Simulation summary

O6PdV2 (#15); r2SCANh; formation energy from the elements: -2.05 eV per atom
CdHg2S2Se (#8); DFT (r2SCAN); net spin moment: 0.00 μ_B/atom
sodium hexabromorhenate (#148); r2SCAN+rVV10; site magnetic moment (max.): 1.99 μB; μ_0M_s: 0.00 T; energy gain of the FM state over the most stable alternative spin configuration: -9 meV per magnetic atom
Gd2Se5Sn (#55); DFT (r2SCAN); incompressibility: 69 GPa
Ga2GeI8 (C2/m), (100) surface; r2SCAN+rVV10; surface energy γ: 0.14 J/m^2
K3BiTe3 (P213); HSE06+D3; average volume per atom: 35.7 Å3/atom; vs experiment: volume = 39.82 Å³/atom (diffraction)
Ir2Ni (#71), (110)-oriented surface; RPBE; ΔE_ads of undissociated N2 at the RPBE level: -0.26 eV
IrSSb (#29); hybrid DFT (HSE06); calculated smallest valence-to-conduction band separation at the same k-point: 2.34 eV; calculated electronic band gap Eg with SOC included: 1.80 eV